{"formula": "HgSbP", "sg": "R3m", "xc": "PBEsol", "computed band gap [eV]": 0.0}
{"formula": "HgPd₂Ag", "sg": "Fm-3m", "xc": "LDA (VWN)", "computed band gap [eV]": 0.0}
{"formula": "NiPtSi₂", "sg": "Pmn2₁", "xc": "HSE06", "computed band gap [eV]": 0.0}
{"formula": "MoOBr₂", "sg": "C2/m", "case": "under 6 GPa", "xc": "HSE06", "computed band gap [eV]": 0.0}
{"formula": "ordered HgS₀.₅Te₀.₅", "sg": "Pmc2₁", "xc": "AM05", "computed band gap [eV]": 0.0}
{"formula": "PtNi₃Si₂", "sg": "P-6m2", "case": "under 4.5 GPa", "xc": "HSE06", "computed band gap [eV]": 0.0}
{"formula": "PtCoO2", "sg": "R-3m", "xc": "HSE06", "computed band gap [eV]": 0.0, "expt.": "band gap 0 eV (delafossite 3R, metallic, no gap)"}
{"formula": "SnAsS₃", "sg": "C2/m", "xc": "rev-vdW-DF2", "computed band gap [eV]": 1.0}
{"formula": "Ca₂LaAgSe₄", "sg": "Cmmm", "xc": "HSE06", "computed band gap [eV]": 2.6}
{"formula": "Co₄ZnGa₃", "sg": "R-3m", "xc": "optB86b-vdW", "computed band gap [eV]": 0.0}
{"formula": "BaMg₂P₂O₈", "sg": "P-3", "case": "-1% (0001) biaxial strain", "xc": "HSE06", "computed band gap [eV]": 6.7}
{"formula": "IrNi₆Cu₅", "sg": "Immm", "xc": "TM", "computed band gap [eV]": 0.0}
{"formula": "C₁₆H₁₀ZnN₄O₂", "sg": "P-1", "xc": "HSE06+D3", "computed band gap [eV]": 3.5}
{"formula": "MnRhCoSi", "sg": "F-43m", "xc": "HSE12", "computed band gap [eV]": 0.0}
{"formula": "Rb₂TlScCl₆", "sg": "P4/mmm", "xc": "rSCAN", "computed band gap [eV]": 0.0}
{"formula": "HfScZn4", "sg": "P63mc", "xc": "LDA", "computed band gap [eV]": 0.0}
{"formula": "FeGaSn", "sg": "Pmmm", "xc": "HSE06", "remark": "not the ground state; doubtful", "computed band gap [eV]": 0.0}
{"formula": "Ti₂SnSe₆", "sg": "P-31m", "case": "under 1 GPa", "xc": "HLE17", "computed band gap [eV]": 0.0}
{"formula": "HgCl₂", "sg": "Pnma", "case": "+4.5% (100) biaxial strain, out-of-plane dimension fixed", "xc": "HSE06+D3", "computed band gap [eV]": 4.5, "expt.": "unstrained HgCl2 (Pnma): band gap 4.4 eV"}
{"formula": "Rb₂AgCrI₆", "sg": "P-3m1", "case": "non-spin-polarized", "xc": "r2SCAN", "computed band gap [eV]": 0.0}
{"formula": "ZrTi3Co2Ni2Ge4", "sg": "Pm", "case": "at 3 GPa", "xc": "HSE06", "computed band gap [eV]": 0.0}
{"formula": "MgIn₂SiSe₆", "sg": "R-3", "xc": "HSE06", "computed band gap [eV]": 0.7}
{"formula": "C14 TiCr₂", "case": "-0.75% (10-10) biaxial strain", "xc": "r2SCAN", "computed band gap [eV]": 0.0}
{"formula": "C₄₆H₂₆Br₆N₈O₁₂", "sg": "P-1", "case": "under 1.5 GPa", "xc": "HSE06+D3(BJ)", "computed band gap [eV]": 2.2}